DFT (r2SCAN) run on MgScZr (P3m1) finished: cell parameter a = 3.214 angstrom, unit-cell parameter c = 7.965 angstrom, theoretical density = 3.740 g/cm³, mean nearest-neighbour distance = 3.159 angstrom
DFT-PBEsol run on tetragonal Ba2MoO4 (I4/mmm, tetragonal) finished: cell parameter a = 3.961 angstrom, unit-cell parameter c = 13.47 angstrom, theoretical density = 6.829 g/cm³, mean nearest-neighbour distance = 2.204 angstrom
DFT (r2SCAN) run on rhombohedral ordered Si0.5Ge0.1Sn0.4 (R3m, rhombohedral), pressurized to 1 GPa finished: cell parameter a = 4.172 angstrom, unit-cell parameter c = 50.99 angstrom, theoretical density = 4.459 g/cm³, mean nearest-neighbour distance = 2.442 angstrom, shortest Sn–neighbor distance in the first coordination shell = 2.568 angstrom, longest Sn–neighbour distance in the first coordination sphere = 2.816 angstrom
HSE06+D3 run on monoclinic GaCl2I (C2/m, monoclinic) finished: cell parameter a = 12.13 angstrom, unit-cell edge length b = 7.930 angstrom, unit-cell parameter c = 7.500 angstrom, theoretical density = 2.991 g/cm³, mean nearest-neighbour distance = 2.257 angstrom, lattice angle β of the conventional cell = 124.6 deg
DFT (r2SCAN) run on trigonal NaScTe2 (P-3m1, trigonal) finished: cell parameter a = 4.218 angstrom, unit-cell parameter c = 7.549 angstrom, theoretical density = 4.613 g/cm³, mean nearest-neighbour distance = 3.019 angstrom
DFT (r2SCAN) run on W3S8O (Cmmm), at 8 GPa finished: cell parameter a = 8.816 angstrom, unit-cell edge length b = 15.23 angstrom, unit-cell parameter c = 4.322 angstrom, theoretical density = 4.715 g/cm³, mean nearest-neighbour distance = 2.222 angstrom, shortest O–neighbor distance in the first coordination shell = 2.161 angstrom
DFT (r2SCAN) run on trigonal Hf2ZrCN2 (P3m1, trigonal) finished: cell parameter a = 3.248 angstrom, unit-cell parameter c = 7.946 angstrom, theoretical density = 11.17 g/cm³, mean nearest-neighbour distance = 2.259 angstrom, shortest Zr–neighbor distance in the first coordination shell = 2.308 angstrom, longest Zr–neighbour distance in the first coordination sphere = 2.370 angstrom
hybrid DFT (HSE06) run on orthorhombic ordered In0.75Ga0.25P0.75As0.25 (Amm2, orthorhombic), +2% biaxial strain parallel to (001) finished: cell parameter a = 4.217 angstrom, unit-cell edge length b = 8.421 angstrom, unit-cell parameter c = 11.47 angstrom, theoretical density = 4.745 g/cm³, mean nearest-neighbour distance = 2.491 angstrom, shortest Ga–neighbor distance in the first coordination shell = 2.415 angstrom
DFT (r2SCAN) run on orthorhombic Zr3NiO (Cmcm, orthorhombic), -1% biaxial strain parallel to (001) finished: cell parameter a = 3.302 angstrom, unit-cell edge length b = 10.84 angstrom, unit-cell parameter c = 8.851 angstrom, theoretical density = 7.307 g/cm³, mean nearest-neighbour distance = 2.354 angstrom, shortest Ni–neighbor distance in the first coordination shell = 2.638 angstrom
DFT (r2SCAN) run on orthorhombic TiWPtAl3 (Amm2, orthorhombic), -1% strain applied along the [010] axis finished: cell parameter a = 4.209 angstrom, unit-cell edge length b = 3.602 angstrom, unit-cell parameter c = 11.88 angstrom, theoretical density = 9.365 g/cm³, mean nearest-neighbour distance = 2.625 angstrom, shortest W–neighbor distance in the first coordination shell = 2.612 angstrom
DFT (r2SCAN) run on rhombohedral ordered Sc0.5Al0.5N (R3m, rhombohedral), pressurized to 3 GPa finished: cell parameter a = 3.239 angstrom, unit-cell parameter c = 16.18 angstrom, theoretical density = 3.388 g/cm³, mean nearest-neighbour distance = 1.937 angstrom, shortest Sc–neighbor distance in the first coordination shell = 2.033 angstrom, longest Sc–neighbour distance in the first coordination sphere = 2.131 angstrom
DFT (r2SCAN) run on BeZnSnPbAs4 (I-4) finished: cell parameter a = 5.778 angstrom, unit-cell parameter c = 11.65 angstrom, theoretical density = 5.978 g/cm³, mean nearest-neighbour distance = 2.398 angstrom
DFT (r2SCAN) run on cubic BaIn2O4 (Fd-3m, cubic) finished: cell parameter a = 9.654 angstrom, theoretical density = 6.362 g/cm³, mean nearest-neighbour distance = 2.257 angstrom, shortest O–neighbor distance in the first coordination shell = 2.224 angstrom, longest O–neighbour distance in the first coordination sphere = 2.453 angstrom
hybrid DFT (HSE06) run on monoclinic ordered Ge0.625Si0.375 (Cm, monoclinic) finished: cell parameter a = 13.09 angstrom, unit-cell edge length b = 3.949 angstrom, unit-cell parameter c = 6.838 angstrom, theoretical density = 4.267 g/cm³, mean nearest-neighbour distance = 2.408 angstrom, lattice angle β of the conventional cell = 100.0 deg
DFT (r2SCAN) run on rhombohedral CuGePSe (R3m, rhombohedral) finished: cell parameter a = 3.847 angstrom, unit-cell parameter c = 19.05 angstrom, theoretical density = 5.023 g/cm³, mean nearest-neighbour distance = 2.279 angstrom
DFT (r2SCAN) run on Be2SeTe (P-4m2) finished: cell parameter a = 3.837 angstrom, unit-cell parameter c = 5.410 angstrom, theoretical density = 4.682 g/cm³, mean nearest-neighbour distance = 2.317 angstrom
DFT (r2SCAN) run on orthorhombic PbCd3SeTe3 (Pmm2, orthorhombic) finished: cell parameter a = 4.705 angstrom, unit-cell edge length b = 9.236 angstrom, unit-cell parameter c = 6.703 angstrom, theoretical density = 5.736 g/cm³, mean nearest-neighbour distance = 2.791 angstrom
DFT (r2SCAN) run on thortveitite-type indium germanate (C2/m, monoclinic), +1.5% biaxial strain parallel to (001) finished: cell parameter a = 6.802 angstrom, unit-cell edge length b = 8.956 angstrom, unit-cell parameter c = 4.881 angstrom, theoretical density = 5.587 g/cm³, mean nearest-neighbour distance = 1.818 angstrom, shortest In–neighbor distance in the first coordination shell = 2.138 angstrom [measured: In2Ge2O7 (C2/m): a = 6.647, b = 8.773, c = 4.918 Å (300 K, X-ray diffraction, on the paper's own axes)]
DFT (r2SCAN) run on cubic MgLu3O (Pm-3m, cubic) finished: cell parameter a = 4.687 angstrom, theoretical density = 9.116 g/cm³, mean nearest-neighbour distance = 2.538 angstrom, shortest Lu–neighbor distance in the first coordination shell = 2.343 angstrom, longest Lu–neighbour distance in the first coordination sphere = 2.343 angstrom
DFT (r2SCAN) run on tetragonal Hf2Pd3Ag (P4mm, tetragonal) finished: cell parameter a = 3.443 angstrom, unit-cell parameter c = 8.706 angstrom, theoretical density = 12.62 g/cm³, mean nearest-neighbour distance = 2.789 angstrom
DFT (r2SCAN) run on rhombohedral Ni5AuSn6 (R-3, rhombohedral), -1.5% biaxial strain parallel to (0001) finished: cell parameter a = 6.860 angstrom, unit-cell parameter c = 15.55 angstrom, theoretical density = 9.452 g/cm³, mean nearest-neighbour distance = 2.556 angstrom, shortest Au–neighbor distance in the first coordination shell = 2.594 angstrom, longest Au–neighbour distance in the first coordination sphere = 2.764 angstrom
DFT (r2SCAN) run on SiC (P42/mnm), -1.6% biaxial strain in the (001) plane finished: cell parameter a = 5.203 angstrom, unit-cell parameter c = 3.092 angstrom, theoretical density = 3.182 g/cm³, mean nearest-neighbour distance = 1.848 angstrom, shortest Si–neighbor distance in the first coordination shell = 1.848 angstrom, longest Si–neighbour distance in the first coordination sphere = 1.886 angstrom [measured: unstrained SiC (6H, P63mc): density 3210 kg/m³, or 3.21 g/cm³ (300 K)]
DFT (r2SCAN) run on orthorhombic ruthenium diboride, -0.5% biaxial strain parallel to (010) finished: cell parameter a = 2.853 angstrom, unit-cell edge length b = 4.657 angstrom, unit-cell parameter c = 4.018 angstrom, theoretical density = 7.632 g/cm³, mean nearest-neighbour distance = 1.932 angstrom, shortest Ru–neighbor distance in the first coordination shell = 2.151 angstrom [measured: RuB2 (Pmmn): a = 2.865 Å (neutron powder diffraction, on the paper's own axes); unstrained RuB2 (Pmmn): density 7.567 g/cm³ (X-ray)]
DFT (r2SCAN) run on CoCuAl (I4mm) finished: cell parameter a = 2.838 angstrom, unit-cell parameter c = 8.612 angstrom, theoretical density = 7.155 g/cm³, mean nearest-neighbour distance = 2.432 angstrom, shortest Cu–neighbor distance in the first coordination shell = 2.484 angstrom, longest Cu–neighbour distance in the first coordination sphere = 2.842 angstrom
DFT-PBEsol run on B2 ZrRu finished: cell parameter a = 3.232 angstrom, theoretical density = 9.454 g/cm³, mean nearest-neighbour distance = 2.799 angstrom, mean bond length at the Zr site for 8-fold coordination = 2.799 angstrom [measured: a = 3.25 Å (diffraction)]
hybrid DFT (HSE06) run on monoclinic ordered Ge0.25Si0.75 (P2/m, monoclinic), -1% biaxial strain parallel to (010) finished: cell parameter a = 6.327 angstrom, unit-cell edge length b = 3.892 angstrom, unit-cell parameter c = 6.629 angstrom, theoretical density = 3.191 g/cm³, mean nearest-neighbour distance = 2.347 angstrom, shortest Si–neighbor distance in the first coordination shell = 2.316 angstrom
DFT (r2SCAN) run on tetragonal ordered Cs0.5Rb0.5KS (P4mm, tetragonal) finished: cell parameter a = 5.063 angstrom, unit-cell parameter c = 8.176 angstrom, theoretical density = 2.858 g/cm³, mean nearest-neighbour distance = 3.205 angstrom, mean bond length at the K site for 4-fold coordination = 3.142 angstrom
DFT (r2SCAN) run on orthorhombic SrSnO3 (strontium stannate) (Imma, orthorhombic) finished: cell parameter a = 5.717 angstrom, unit-cell edge length b = 8.050 angstrom, unit-cell parameter c = 5.763 angstrom, theoretical density = 6.368 g/cm³, mean nearest-neighbour distance = 2.145 angstrom, shortest Sr–neighbor distance in the first coordination shell = 2.501 angstrom [measured: SrSnO3 (orthorhombic, Pnma): density 6.56 g/cm³ (powder, X-ray density)]
DFT (r2SCAN) run on tetragonal Y3ZnAl2 (P4/mmm, tetragonal) finished: cell parameter a = 3.556 angstrom, unit-cell parameter c = 10.99 angstrom, theoretical density = 4.614 g/cm³, mean nearest-neighbour distance = 3.100 angstrom, mean bond length at the Al site for 8-fold coordination = 3.129 angstrom
DFT (r2SCAN) run on monoclinic RbK2InCl4 (P2/m, monoclinic), +0.75% biaxial strain parallel to (001) finished: cell parameter a = 7.860 angstrom, unit-cell edge length b = 4.548 angstrom, unit-cell parameter c = 7.822 angstrom, theoretical density = 2.648 g/cm³, mean nearest-neighbour distance = 3.174 angstrom, shortest In–neighbor distance in the first coordination shell = 3.229 angstrom
DFT (r2SCAN) run on rhombohedral ordered Mg0.2Cd0.4Hg0.4Te (R3m, rhombohedral), -1% biaxial strain parallel to (0001) finished: cell parameter a = 4.589 angstrom, unit-cell parameter c = 56.98 angstrom, theoretical density = 6.176 g/cm³, mean nearest-neighbour distance = 2.818 angstrom, shortest Te–neighbor distance in the first coordination shell = 2.792 angstrom, longest Te–neighbour distance in the first coordination sphere = 2.847 angstrom
DFT (r2SCAN) run on tetragonal Ca3Al2O6 (tricalcium aluminate) (I4/mmm, tetragonal) finished: cell parameter a = 3.655 angstrom, unit-cell parameter c = 18.89 angstrom, theoretical density = 3.556 g/cm³, mean nearest-neighbour distance = 1.958 angstrom [measured: Ca3Al2O6 (Pa-3): density 3 g/cm³ (specific gravity)]